Compound	Symmetry	Case	measured	Method	Result
LaCuOSe	P4/nmm, no. 129	+3% biaxial strain in the (001) plane	unstrained LaCuOSe (P4/nmm): band gap 2.82 eV	HSE03	theoretical smallest direct gap 2.414 eV
SiC	R3m, no. 160	-	SiC (P3m1): volume 10.34 Å³/atom (diffraction)	MEAM (force field)	volume 10 Å³/atom
PtSn4	Ccce	+1.5% biaxial strain in the (001) plane	-	LDA	density of states within about 0.2 eV of the Fermi level 0.351 states/eV per atom; energy relative to the unstrained cell 4.056 meV/atom; mean in-plane stress, positive in tension 1.937 GPa
LaCa	P4/mmm, no. 123	-	-	PBEsol	density 4.005 g/cm³; mean distance to the nearest neighbour 3.613 Å; lattice constant a 3.613 Å; lattice constant c 5.683 Å; mean distance from the La site to its 12 nearest neighbours 3.752 Å